DFT results

DFT-PBEsol predicts that Mn4TiTaB2 (space group Amm2, #38) (+2.4% [100] uniaxial strain) has a density of states within about 0.2 eV of the Fermi level of 0.878 states/eV per atom, a spin polarisation near the Fermi level of -15.49 %, a largest spin moment on one atom of 0.314 μB, an energy relative to the unstrained cell of 7.479 meV/atom and a uniaxial stress, positive in tension of 9.495 GPa.
v2-sregTM gives Sn4CuCoNi2 (space group P-3m1, #164) a density of states within about 0.2 eV of the Fermi level of 0.588 states/eV per atom.
rev-vdW-DF2 gives CuClI (space group P-1, #2) (+1.5% [100] uniaxial strain) a density of states within about 0.2 eV of the Fermi level of 0.574 states/eV per atom.
DFT-PBEsol gives Ni3Te4 (space group R-3m) (at 5 GPa) a density of states within about 0.2 eV of the Fermi level of 0.660 states/eV per atom.
LDA+SOC predicts that Mn2SiGe (space group P21, #4) has a density of states within about 0.2 eV of the Fermi level of 0.880 states/eV per atom, a largest spin moment on one atom of 1.078 μB and a largest orbital moment on one atom, in size of 0.029 μB.
rVV10 predicts that VCrCo6 (space group P-6m2) has a density of states within about 0.2 eV of the Fermi level of 1.058 states/eV per atom.
DFT-PBEsol gives Cu4Ga3Sn3 (space group P3m1) (remark: doubtful) a density of states within about 0.2 eV of the Fermi level of 0.274 states/eV per atom.
DFT (LDA) gives NiTa7 (space group I4/mmm, #139) (at the lattice parameters of V7Ni) a density of states within about 0.2 eV of the Fermi level of 0.591 states/eV per atom.
DFT (r2SCAN) gives Al2In3N4As (space group Imm2, #44) (+1.6% equibiaxial strain in (001)) a density of states within about 0.2 eV of the Fermi level of 0.079 states/eV per atom, an energy relative to the unstrained cell of 3.617 meV/atom and a mean in-plane stress, positive in tension of 2.345 GPa.
HSEsol predicts that PdCu4 (space group Immm) has a density of states within about 0.2 eV of the Fermi level of 0.226 states/eV per atom.
OFR2 predicts that AuHfGeSi (space group P4/nmm, #129) has a density of states within about 0.2 eV of the Fermi level of 0.411 states/eV per atom.
GAM predicts that PdMoTiHf (space group P4mm, #99) (+2.4% equibiaxial strain in (001)) has a density of states within about 0.2 eV of the Fermi level of 0.787 states/eV per atom, a mean Fermi velocity of 3.516 10⁵ m/s, an energy relative to the unstrained cell of 16.03 meV/atom and a mean in-plane stress, positive in tension of 6.415 GPa.
DFT (LDA) gives TiV2Si2C5 (space group P3m1, #156) (+1% equibiaxial strain in (0001)) (remark: doubtful: the average over energy may be far from the value at the Fermi level itself, and can even change the other way) a density of states within about 0.2 eV of the Fermi level of 0.496 states/eV per atom.
optB86b-vdW predicts that Co2B (dicobalt boride) (space group I4/mcm, #140) (+1% [110] uniaxial strain) has a density of states within about 0.2 eV of the Fermi level of 1.081 states/eV per atom, a spin polarisation near the Fermi level of -49.17 % and a largest spin moment on one atom of 0.893 μB. When unstrained Co2B (tetragonal CuAl2-type, I4/mcm) is measured, the ordered moment is 0.8 μB (for Co).
OFR2 gives Pt6Zr2B (space group Fm-3m, #225) a density of states within about 0.2 eV of the Fermi level of 1.090 states/eV per atom.
vdW-DF3-opt1 predicts that Pt2Al3 (space group P-3m1) has a density of states within about 0.2 eV of the Fermi level of 0.173 states/eV per atom.
hybrid DFT (HSE06) gives Zr6Ge2N (space group P-31m) a density of states within about 0.2 eV of the Fermi level of 0.559 states/eV per atom.
HSE12s gives HfNbPtS6 (space group P3m1) a density of states within about 0.2 eV of the Fermi level of 0.199 states/eV per atom.
SOGGA gives Ni2Co3Y (space group P6/mmm, #191) (up-up-down magnetic order) a density of states within about 0.2 eV of the Fermi level of 1.726 states/eV per atom, a largest spin moment on one atom of 0.340 μB and an energy relative to the parallel start of 90.64 meV per Co atom.
N12 gives Bi3SnGaZn (space group Imm2, #44) (+6.75% shear deformation between [001] and [100]) a density of states within about 0.2 eV of the Fermi level of 0.169 states/eV per atom.
DFT (LDA) predicts that AlCuNi2 (space group P2/m, #10) has a density of states within about 0.2 eV of the Fermi level of 0.692 states/eV per atom.
LDA+SOC predicts that MnS (manganese(II) sulfide) (space group P63mc, #186) (remark: not the ground state) has a density of states within about 0.2 eV of the Fermi level of 0.503 states/eV per atom, a largest spin moment on one atom of 4.292 μB and a largest orbital moment on one atom, in size of 0.005 μB. In experiments on MnS (P63mc), the ordered moment is 5 μB (wurtzite, for Mn).
r²SCAN-L predicts that Al4CuCo2Mo (space group R-3m, #166) has a density of states within about 0.2 eV of the Fermi level of 0.740 states/eV per atom.
vdW-DF-C09 predicts that Ag4Au (space group I4/mmm, #139) has a density of states within about 0.2 eV of the Fermi level of 0.239 states/eV per atom.